Within DFT (LDA), the (101) surface of Ni2B (I4/mcm) (6.5 Å film) is found to have a density of states within about 0.2 eV of the Fermi level of 0.678 states/eV per atom.
The (100) surface of ZrTiSi2 (Pmn21) (5.6 Å film) was studied in DFT (LDA), where its density of states within about 0.2 eV of the Fermi level equals 0.569 states/eV per atom.
Within DFT-PBEsol, the (100) face of orthorhombic RuNbO$_4$ (Cmmm, orthorhombic) (6.5 Å thick) is found to have a density of states within about 0.2 eV of the Fermi level of 0.820 states/eV per atom.
Within DFT-PBE, rhombohedral TiOF (R$\bar{3}$m, rhombohedral) is found to have a density of states within about 0.2 eV of the Fermi level of 0.696 states/eV per atom, a spin polarisation near the Fermi level of 99.85 % and a largest spin moment on one atom of 1.129 μB.
Within rev-vdW-DF2, the (001) face of orthorhombic PdGe (12.7 Å thick) is found to have a density of states within about 0.2 eV of the Fermi level of 0.488 states/eV per atom.
Within DFT-PBE, the (100) face of D022 NbPd$_3$ (7.8 Å thick) is found to have a density of states within about 0.2 eV of the Fermi level of 0.925 states/eV per atom.
A sheet of monoclinic ZrMoSe$_2$Te$_2$ (Pm, monoclinic) (N = 2 layers) was studied in rev-vdW-DF2, where its density of states within about 0.2 eV of the Fermi level equals 0.527 states/eV per atom.
Within revPBE, the (010) face of orthorhombic Hf$_3$CN$_2$ (Immm, orthorhombic) (4.6 Å thick) is found to have a density of states within about 0.2 eV of the Fermi level of 0.393 states/eV per atom.
The (100) face of orthorhombic Ti$_2$CSi (Pmn2$_1$, orthorhombic) (8.9 Å thick) was studied in DFT-PBE, where its density of states within about 0.2 eV of the Fermi level equals 0.442 states/eV per atom.
The (101) face of tetragonal WSi$_2$ (I4/mmm, tetragonal) (6.0 Å thick) was studied in DFT-PBE, where its density of states within about 0.2 eV of the Fermi level equals 0.657 states/eV per atom.
Within DFT (LDA), the (001) face of monoclinic Ni$_3$Sn$_4$ (C2/m, monoclinic) (10.2 Å thick) is found to have a density of states within about 0.2 eV of the Fermi level of 0.648 states/eV per atom.
Within DFT-PBE, the (001) surface of CoCu2 (I4/mmm) (16.5 Å film) is found to have a density of states within about 0.2 eV of the Fermi level of 0.831 states/eV per atom, a spin polarisation near the Fermi level of -60.78 % and a largest spin moment on one atom of 1.661 μB.
Within DFT-PBE, LaMn2Ge2 (I4/mmm) is found to have a density of states within about 0.2 eV of the Fermi level of 0.673 states/eV per atom, a spin polarisation near the Fermi level of -34.13 % and a largest spin moment on one atom of 2.206 μB. Measurements on it find an ordered moment of 3 μB (for Mn, 2 K, neutron diffraction).
Within DFT (LDA), the (101) surface of Co2B (I4/mcm) (6.4 Å film) is found to have a density of states within about 0.2 eV of the Fermi level of 1.297 states/eV per atom, a spin polarisation near the Fermi level of -57.86 % and a largest spin moment on one atom of 1.178 μB.
Within DFT-PBE, the (110) face of tetragonal IrPt$_3$ (P4/mmm, tetragonal) (4.0 Å thick) is found to have a density of states within about 0.2 eV of the Fermi level of 1.409 states/eV per atom.
rhombohedral CoNiSi$_4$ (R$\bar{3}$m, rhombohedral) was studied in DFT (LDA), where its density of states within about 0.2 eV of the Fermi level equals 0.202 states/eV per atom.
Within DFT (LDA), the (100) face of orthorhombic Mn$_2$GaSi (Pmn2$_1$, orthorhombic) (3.8 Å thick) is found to have a density of states within about 0.2 eV of the Fermi level of 0.856 states/eV per atom, a spin polarisation near the Fermi level of -39.09 % and a largest spin moment on one atom of 2.830 μB.
The (11-20) surface of PdTe2 (P-3m1) (4.0 Å film) was studied in DFT-PBEsol, where its density of states within about 0.2 eV of the Fermi level equals 0.554 states/eV per atom.
Within DFT (LDA), the (010) face of orthorhombic FeNiB (Ima2, orthorhombic) (5.0 Å thick) is found to have a density of states within about 0.2 eV of the Fermi level of 0.978 states/eV per atom, a spin polarisation near the Fermi level of -53.76 % and a largest spin moment on one atom of 2.722 μB.
Within DFT-PBEsol, the (001) face of pyrite-type PdSe$_2$ (6.3 Å thick) is found to have a density of states within about 0.2 eV of the Fermi level of 0.262 states/eV per atom.
The (11$\bar{2}$0) face of trigonal AgCuAl$_3$ (P3m1, trigonal) (8.4 Å thick) was studied in DFT-r2SCAN, where its density of states within about 0.2 eV of the Fermi level equals 0.289 states/eV per atom.
Within DFT-PBE, CoCuAl2 (P4/mmm) is found to have a density of states within about 0.2 eV of the Fermi level of 0.362 states/eV per atom, a mean Fermi velocity of 5.829 10⁵ m/s, a spin polarisation near the Fermi level of 3.75 %, a shear modulus (Hill average) of 71.55 GPa, a Young's modulus (Hill average) of 183.8 GPa and an elastic constant C11 of 209.7 GPa.
Within DFT-PBEsol, the (100) face of tetragonal V$_2$Al$_5$ (P4/mbm, tetragonal) (9.0 Å thick) is found to have a density of states within about 0.2 eV of the Fermi level of 0.948 states/eV per atom.
Within r²SCAN+rVV10, SnGe3 (R3m) is found to have a density of states within about 0.2 eV of the Fermi level of 0.037 states/eV per atom.
tetragonal SrCu$_2$Sb$_2$ (P4/nmm, tetragonal) was studied in DFT-PBEsol, where its density of states within about 0.2 eV of the Fermi level equals 0.310 states/eV per atom.
The (11$\bar{2}$0) face of hexagonal Co$_3$Ge$_2$ (P$\bar{6}$m2, hexagonal) (3.9 Å thick) was studied in DFT-PBE, where its density of states within about 0.2 eV of the Fermi level equals 1.264 states/eV per atom, its spin polarisation near the Fermi level equals -52.31 % and its largest spin moment on one atom equals 1.261 μB.
Within DFT-PBEsol, the (11$\bar{2}$0) face of hexagonal LaRu$_3$SiSb (P$\bar{6}$m2, hexagonal) (5.7 Å thick) is found to have a density of states within about 0.2 eV of the Fermi level of 1.120 states/eV per atom.
tetragonal LaRu$_2$P$_2$ (I4/mmm, tetragonal) was studied in DFT-r2SCAN, where its density of states within about 0.2 eV of the Fermi level equals 0.453 states/eV per atom.
Within r²SCAN+rVV10, Nb3B2 (P4/mbm) is found to have a density of states within about 0.2 eV of the Fermi level of 0.262 states/eV per atom.
The (11$\bar{2}$0) face of rhombohedral ScVNO (R3m, rhombohedral) (9.0 Å thick) was studied in DFT-PBEsol (remark: doubtful), where its density of states within about 0.2 eV of the Fermi level equals 0.634 states/eV per atom.
Within DFT-PBEsol, a (100) film of ThPd2Si2 (about 10 Å thick, with Fe for the outermost Pd) (remark: doubtful) is found to have a density of states within about 0.2 eV of the Fermi level of 0.789 states/eV per atom.
The (010) surface of Nb2Cr2CN (P21/m) (7.6 Å film) was studied in DFT-PBEsol (remark: doubtful), where its density of states within about 0.2 eV of the Fermi level equals 0.684 states/eV per atom, its spin polarisation near the Fermi level equals 8.36 % and its largest spin moment on one atom equals 1.323 μB.